Simulation summary

## NiTiCl6 (space group R3), sheet, 1 layer
PBE+D3(BJ) results
maximum site-projected spin moment: 1.421 Bohr magnetons

## Hf4CN3 (space group Pm-3m), neutral Hf vacancy (next to 6 N), 32-atom cell, from the pure elements
DFT (PBE) results
remark: doubtful
E_form: 2.27 eV

## B1 InN, neutral point defect C_i, 32-atom cell, In-rich
DFT (PBE) results
E_form: 3.64 eV

## Sn2GeZnO4 (space group Pm, #6)
vdW-DF-cx results
hole eff. mass (directional harmonic avg.): 0.584 m_e

## Sn2Ge3SiN8 (space group Pm)
PET-MAD-S 1.6 (machine-learned potential) results
formation energy per atom: -0.16 eV per atom

## indium gallium aluminum arsenide In2GaAl2As5 (space group Cm, #8), (010) slab, 4.1 Å film
HSE06@PBE results
electron affinity χ: 3.38 eV

## In4P3Sb (space group I-42m, #121)
DFT (PBE) results
remark: doubtful: it includes the strain energy of another functional's geometry
formation energy per atom: -0.19 eV per atom

## CsCl-type RuAl, point defect Mn_Ru, 1 in 16
DFT (PBE) results
spin polarization ratio near the Fermi energy: 1.17 %

## AlGaB4N6 (space group Cm, #8), point defect Sn_Al, 1 in 6
DFT (PBE) results
net spin magnetisation per cell: 1 Bohr magnetons
maximum site-projected spin moment: 0.190 Bohr magnetons

## Pt3HfS3Se5, sheet
HSE06 hybrid DFT results
calculated band gap: 1.25 eV

## H2MnO2 (space group C2/m, #12), neutral point defect V_H, 30-atom cell
rSCAN results
net spin magnetisation per cell: 1 Bohr magnetons
maximum site-projected spin moment: 4.559 Bohr magnetons

## MgSiO3 (space group C2/m, #12), (100) slab, 12.3 Å film
DFT (PBEsol) results
electron affinity χ: 3.24 eV

## Sr-Mg-Bi compound SrMg2Bi2 (space group P-3m1, #164), point defect Sn_Bi, 25% Sn
DFT (PBEsol) results
a-axis length: 4.753 Å
lattice parameter c: 7.951 Å
⟨d⟩ from the doped site to its 4 NNs: 2.912 Å
per-atom volume change ΔV/V0: -0.828 %

## indium gallium nitride InGaN2 (space group P3m1, #156), (11-20) slab, 10.1 Å film
HSE06@PBE results
calculated band gap: 1.66 eV
experiment: In0.5Ga0.5N (alloy, wurtzite, P63mc): band gap = 1.75 eV (film, 295 K, optical absorption)

## gallium telluride GaTe, sheet
PET-OMat-S (machine-learned potential) results
formation energy per atom: -0.37 eV per atom

## Ga2AlP2As (space group P3m1)
DFT (PBE) results
a-axis length: 3.949 Å
lattice parameter c: 9.668 Å
crystallographic density Dx: 3.857 g/cc
mean nearest-neighbour (NN) spacing: 2.400 Å
minimum nearest-neighbour distance: 2.385 Å

## Sn2Si3C2Ge3 (space group R3m, #160)
SevenNet-l3i5 (machine-learned potential) results
remark: doubtful: it relaxed to a cell whose proportions differ from the given one's by over 8%
formation energy per atom: 0.39 eV per atom

## Cd2CaC3N6 (space group C2/m, #12)
MACE-MPA-0 (machine-learned potential) results
mean atomic volume: 14.2 Å^3/atom

## lutetium fluoride LuF3 (space group P-3m1, #164), (10-10) slab, 10.1 Å film
revPBE results
remark: doubtful: it includes the strain energy of another functional's geometry
surface energy per unit area: 0.18 J/m²

## Al2Ga4P3N3 (space group Pm, #6)
BLYP results
calculated band gap: 0.00 eV

## hcp Pb, (10-10) slab, 14.9 Å film
DFT (PBEsol) results
surface energy per unit area: 0.36 J/m²
experiment: Pb (Fm-3m): mean surface energy = 0.56 J/m² (generally measured just below the melting point)

## scandium iridium silicide Sc4Ir7Si6 (space group Im-3m, #229), point defect Ti_Sc, 1 in 8
r2SCAN meta-GGA results
D(E) averaged from about 0.4 eV below to about 0.4 eV above EF: 0.405 states/eV per atom

## PdTeSe (space group C2/m), (010) surface, 5.9 Å film
RPBE results
calculated band gap: 0.00 eV

## Zn2SSe (space group P6_3mc, #186), (10-10) slab, 3.4 Å film
DFT (PBE) results
electron affinity χ: 3.54 eV

## TiGeSi (space group C2/c, #15), (001) slab, 8.6 Å film
DFT (PBEsol) results
WF: 3.88 eV

## Hf3SSe3Te2 (space group Cm), sheet, 2 layers
rev-vdW-DF2 results
D(E) averaged from about 0.2 eV below to about 0.2 eV above EF: 0.172 states/eV per atom

## NaTl (space group Fd-3m), In substituting for Tl, 25% In
PBE+D3(BJ) results
D(E) averaged from about 0.4 eV below to about 0.4 eV above EF: 0.313 states/eV per atom

## SiGeO4 (space group P-4m2, #115), neutral point defect V_O (next to 2 Ge), 24-atom cell
HSE06@PBE results
calculated width of the largest electronic gap close to EF: 2.601 eV
calculated occupied-unoccupied gap: 2.601 eV

## Al-W compound AlW2 (space group Fmmm, #69)
PET-OMAD-S (machine-learned potential) results
formation energy per atom: 0.04 eV per atom

## ZrSiO4, (001) film, about 8 Å thick
DFT (PBEsol) results
E_vac − E_VBM: 7.43 eV

## Sn2PbSi5 (space group Cm), In substituting for Pb, 1 in 4
r2SCAN meta-GGA results
D(E) averaged from about 0.4 eV below to about 0.4 eV above EF: 0.124 states/eV per atom

## TaWS4 (space group Cm), sheet, 1 layer
rev-vdW-DF2 results
energy of cleavage: 0.49 J/m²